{"formula": "monoclinic LaPO4", "sg": "P21/c", "xc": "r2SCAN meta-GGA", "elastic modulus c44 [GPa]": 46.8, "elastic modulus c55 [GPa]": 44.6, "elastic modulus c66 [GPa]": 47.3, "elastic modulus c15 [GPa]": -3.0, "elastic modulus c25 [GPa]": -16.4, "elastic modulus c35 [GPa]": -16.6}
{"formula": "monoclinic intermetallic Mg8CuAu2", "sg": "C2/m", "xc": "r2SCAN meta-GGA", "Im ε_inter at ħω = 0.5 eV": 95, "Im ε_inter at ħω = 0.75 eV": 56, "Im ε_inter at ħω = 1 eV": 36, "Im ε_inter at ħω = 1.25 eV": 28, "Im ε_inter at ħω = 1.5 eV": 30, "Im ε_inter at ħω = 2 eV": 16}
{"formula": "triclinic C4H12CaO10", "sg": "P-1", "xc": "r²SCAN+rVV10", "principal EFG component V_zz at the Ca site [×10²¹ V/m²]": 1.02, "calcium electric field gradient (EFG) asymmetry parameter": 0.79, "magnitude of C_Q(Ca) [MHz]": 1.01, "highest Ca NQR frequency [MHz]": 0.202}
{"formula": "orthorhombic BaPdBiSb (barium palladium bismuth antimonide)", "sg": "Cmcm", "xc": "r²SCAN+rVV10", "reflectance at 450 nm [%]": 39, "reflectance at 550 nm [%]": 42, "reflectance at 633 nm [%]": 52, "reflectance at 650 nm [%]": 54}
{"formula": "cubic ZnRh2Te4 (zinc rhodium telluride)", "sg": "Fd-3m", "xc": "r²SCAN+rVV10", "theoretical slope of the minimum direct gap vs. ln(V/V_0) [eV]": -1.09, "bulk modulus of elasticity [GPa]": 79.1}
{"formula": "monoclinic Ba2Cu2USe5 (barium copper uranium selenide)", "sg": "C2/m", "xc": "r²SCAN+rVV10", "m(U) [Bohr magnetons]": 2.03}
{"formula": "tetragonal RaMg2RuH8 (radium magnesium ruthenium hydride)", "sg": "P42/mmc", "xc": "r2SCAN meta-GGA", "principal EFG component V_zz at the Ra site [×10²¹ V/m²]": -21.9, "radium electric field gradient (EFG) asymmetry parameter": 0.00, "principal EFG component V_zz at the Mg site [×10²¹ V/m²]": 1.20, "magnesium electric field gradient (EFG) asymmetry parameter": 0.17, "magnitude of C_Q(Mg) [MHz]": 5.75, "highest Mg NQR frequency [MHz]": 1.72}
{"formula": "Ca2ScS3", "sg": "P-3m1", "xc": "r2SCAN meta-GGA", "DOS at E_F [per eV per atom]": 0.28}
{"formula": "YNiBN", "sg": "P4/nmm", "xc": "r2SCAN meta-GGA", "lightness (L*)": 65, "CIELAB a*": -7, "color parameter b*": 2, "C*_ab": 7}
{"formula": "cubic intermetallic NpNi4Hg", "sg": "F-43m", "xc": "r2SCAN meta-GGA", "E_form [eV atom⁻¹]": -0.21}
{"formula": "orthorhombic Ag2RhF5 (silver rhodium fluoride)", "sg": "Cmcm", "xc": "r2SCAN meta-GGA", "Ag 4d electron count per atom (filled states)": 9.9, "barycentre of the filled part of the Ag 4d band referenced to the valence band edge E_v [eV]": -1.41, "Rh 4d electron count per atom (filled states)": 7.0, "barycentre of the filled part of the Rh 4d band referenced to the valence band edge E_v [eV]": -2.01, "F 2p electron count per atom (filled states)": 5.6, "barycentre of the filled part of the F 2p band referenced to the valence band edge E_v [eV]": -4.66}
{"formula": "tetragonal AgAuO2 (silver gold oxide)", "sg": "I4122", "xc": "r2SCAN meta-GGA", "Im ε_inter at ħω = 0.5 eV": 22, "Im ε_inter at ħω = 0.75 eV": 20, "Im ε_inter at ħω = 1 eV": 19, "Im ε_inter at ħω = 1.25 eV": 7.3, "Im ε_inter at ħω = 1.5 eV": 6.7, "Im ε_inter at ħω = 2 eV": 4.9}
{"formula": "orthorhombic intermetallic LaPd10Pt2", "sg": "Fmmm", "xc": "r2SCAN meta-GGA", "average Bader volume per La atom [Å³]": 20.1, "average Bader volume per Pd atom [Å³]": 16.3, "average Bader volume per Pt atom [Å³]": 17.0}
{"formula": "rhombohedral Pt3AlO8 (platinum aluminum oxide)", "sg": "R-3m", "xc": "r²SCAN+rVV10", "modulus of elasticity in shear [GPa]": 48.1, "Young modulus [GPa]": 122, "Poisson coefficient": 0.27, "D_calc [g/cm3]": 8.99, "bulk modulus of elasticity [GPa]": 54.2, "Ranganathan–Ostoja-Starzewski anisotropy index": 8.5}
{"formula": "orthorhombic intermetallic Sc6Fe2Co", "sg": "Immm", "xc": "r2SCAN meta-GGA", "closest Fe–Fe contact distance [Å]": 2.15, "nearest-neighbour Sc–Fe distance [Å]": 2.62, "nearest-neighbour Sc–Co distance [Å]": 2.63}
{"formula": "FrCoFeF6", "sg": "Imma", "xc": "HSE06 hybrid DFT", "theoretical E_gap [eV]": 2.46}
{"formula": "Sc2Ni2Zn3", "sg": "C2/m", "xc": "r2SCAN meta-GGA", "principal EFG component V_zz at the Sc site [×10²¹ V/m²]": 1.34, "scandium electric field gradient (EFG) asymmetry parameter": 0.04, "magnitude of C_Q(Sc) [MHz]": 7.11, "highest Sc NQR frequency [MHz]": 1.52, "principal EFG component V_zz at the Ni site [×10²¹ V/m²]": 2.13, "nickel electric field gradient (EFG) asymmetry parameter": 0.96}
{"formula": "monoclinic intermetallic CaAu2Ga5", "sg": "C2/m", "xc": "r2SCAN meta-GGA", "worst-axis ρ_0λ [×10⁻¹⁶ Ω m²]": 16.2}
{"formula": "monoclinic intermetallic Mg8PdGa2", "sg": "C2/m", "xc": "r2SCAN meta-GGA", "DOS at E_F [per eV per atom]": 0.29}
{"formula": "triclinic Tl(BF4)F", "sg": "P-1", "xc": "r2SCAN meta-GGA", "effective electron mass at 3° to the [01−1] direction [m₀]": 1.3, "m_e*[100] [m₀]": 5.6}
{"formula": "tetragonal Mn3Co4As (manganese cobalt arsenide)", "sg": "I4/mmm", "xc": "r2SCAN meta-GGA", "average Bader volume per Mn atom [Å³]": 10.4, "average Bader volume per Co atom [Å³]": 11.8, "average Bader volume per As atom [Å³]": 14.6}
{"formula": "PdPtGa2", "sg": "P21", "xc": "r2SCAN meta-GGA", "remark": "metallic, and in good metals electrons carry most of the heat", "bulk-to-shear modulus ratio": 2.68, "longitudinal sound velocity v_L [km s⁻¹]": 4.49, "shear sound velocity [km s⁻¹]": 2.24, "average elastic wave velocity v_m [km s⁻¹]": 2.52, "Debye temperature [K]": 305, "κ_ph,min [W/m-K]": 0.83}
{"formula": "triclinic C32H36Al2Cl2CrN2S2", "sg": "P-1", "xc": "r²SCAN+rVV10 shifted to the HSE06 gap", "energy at which direct absorption first reaches 1 per micrometre [eV]": 4.59, "theoretical blueshift of the absorption onset from the bandgap [eV]": 0.82, "energy at which direct absorption first reaches 10 per micrometre [eV]": 4.93, "direct absorption coefficient at 589 nm [per μm]": 0.00, "theoretical maximum power conversion efficiency of a 0.5 μm thick solar cell from direct absorption [%]": 0.1}
{"formula": "NaMn6(P3O10)(P2O7)2", "sg": "P21/m", "xc": "r²SCAN+U", "cell volume per atom [A^3/atom]": 11.8, "measured": "volume = 11.73 Å³/atom (293 K, diffraction)"}